DFT results

formula; symmetry; case; method; remark; result; experimental value
calcium iron gallium oxide (CaFeGaO4); #63; neutral vacant O site (4-fold site), 28-atom simulation cell; r2SCAN+rVV10; doubtful: the moment doesn't fit the electron count, so bands are partly filled on this k-mesh; "net spin moment of the cell 1.285 μB; largest spin moment on one atom 3.827 μB"; -
Sc2TiRu3Si3; Cm; Sb substituting for Si (next to 3 Ru, 4 Sc and 2 Ti), 1 in 9; AM05; doubtful: it includes the strain energy of another functional's geometry; substitution energy 1.05 eV; -
intermetallic TiMo(001) surface; #59; 8.9 Å thick film; DFT-PBEsol; -; calculated band gap 0.00 eV; -
L10 NiPt; #123; Zn on the Pt site, 1/16 substitution; DFT-r2SCAN; -; "density of states within about 0.4 eV of the Fermi level 0.936 states/eV per atom; spin polarisation near the Fermi level -56.29 %; net spin moment of the cell 19.56 μB; largest spin moment on one atom 0.955 μB"; -
Pt9CuZn2; P4/mmm; neutral Cu-on-Pt antisite (site 1 of 4), 48-atom cell, from the pure elements; DFT-PBEsol; -; defect formation energy 0.22 eV; -
rhombohedral IKO3; #160; -; DFT-r2SCAN; -; volume 17.6 Å³ per atom; IKO3 (P1): volume 17.78 Å³/atom (diffraction)
intermetallic Hf2NbAl(010) surface; #63; 9.9 Å thick film; DFT-r2SCAN; -; "mean distance to the nearest neighbour 2.863 Å; distance between the film's outermost nuclei 7.802 Å; shortest distance between two atoms 2.820 Å"; -
molybdenum aluminum nitride (Mo2AlN); #194; P on the N site, x_P = 12.5%; BLYP; -; density of states within about 0.4 eV of the Fermi level 0.724 states/eV per atom; -
CCrNNb; #160; neutral Cr on the Nb site, 28-atom simulation cell; DFT-PBEsol; doubtful; "density of states within about 0.4 eV of the Fermi level 0.517 states/eV per atom; spin polarisation near the Fermi level 23.48 %; net spin moment of the cell 11.84 μB; largest spin moment on one atom 1.889 μB"; -
tantalum tungsten tin sulfide (TaW2SnS8); -; neutral vacant S site (next to 2 Sn and 1 W) in a sheet, 36-atom supercell, referenced to the pure elements; DFT-HSE06; doubtful: it includes the strain energy of another functional's geometry; defect formation energy 0.44 eV; -
TiMoSiGe; Pmm2; Al substituting for Ge, 1 in 8; DFT-r2SCAN; -; substitution energy 0.07 eV; -
intermetallic Hf2ZrTl6Ga3; #69; -; DFT-PBEsol; -; "longitudinal speed of sound in a polycrystal 3.349 km/s; transverse speed of sound in a polycrystal 1.808 km/s; elastic Debye temperature 217.2 K"; -